According to RPBE, TlAlPAs (P3m1) has a heat of formation of -0.11 eV atom⁻¹.

At the HSEsol level, rutile-type NiF₂ shows a magnetic moment of 0.00 Bohr magnetons per atom.

According to GGA-PBE, W₂MoTaN₄ (No. 156) has a mean atomic volume of 10.3 Å³/atom.

At the GFN1-xTB (tight binding) level, Ga₃Al₄P₄As₃ (No. 160) shows a lowest zone-center optical phonon frequency (negative if imaginary) of 35.39 1/cm.

At the LDA+U level, ZnPbF₆ (No. 123) (remark: doubtful) shows a D(E) averaged from about 0.2 eV below to about 0.2 eV above EF of 0.374 states/eV per atom.

According to GW (G₀W₀@PBEsol), MgAgAs-type HfNiSn has a theoretical direct band gap of 1.798 eV.

According to revPBE, InGa2Al2As5 (I-4m2) (+2% biaxial strain in the (001) plane) has a strain energy Es of 5.747 meV atom⁻¹ and an average of the two in-plane principal stresses (tension taken as positive) of 1.747 GPa.

In the lab, W (Im-3m) shows a shear modulus of 157 GPa (polycrystal, 298 K), a Young's modulus of 400 GPa (wire), a C11 of 501 GPa (bcc) and a C12 of 198 GPa (bcc, single crystal, 298 K). At the rSCAN level, W (Im-3m) shows a D(E) averaged from about 0.2 eV below to about 0.2 eV above EF of 0.395 states/eV per atom, a ⟨vF⟩ of 8.441 10⁵ m/s, an arithmetic mean of the Voigt and Reuss shear moduli of 157.2 GPa, a Hill-averaged Young's modulus of 405.5 GPa, an elastic tensor component C11 of 547.2 GPa and an elastic tensor component C12 of 208.5 GPa.

At the MACE-MPA-0 (machine-learned potential) level, TaSbO₅ (No. 107) shows a mean atomic volume of 19.0 Å³/atom.

Experiment gives unstrained ZrW2 (Fd-3m) a volume of 18.51 Å³/atom (diffraction). According to r²SCAN, C15 ZrW₂ ((001)-plane biaxial strain: +2.25%) has a mean atomic volume of 18.7 Å³/atom.

Experiment gives Si0.5Ge0.5 (alloy, amorphous) an optical gap of 1.43 eV (film, hydrogenated a-Si,Ge:H, about 50 at.% Ge, magnetron sputtered, Tauc plot). At the DFT-LDA level, SiGe (No. 51) shows a theoretical band-gap energy of 0.32 eV.

At the MACE-MPA-0 (machine-learned potential) level, Pd₂Ni₂GeSi₃ (No. 6) ((010)-plane biaxial strain: +1.5%) shows a mean atomic volume of 13.9 Å³/atom.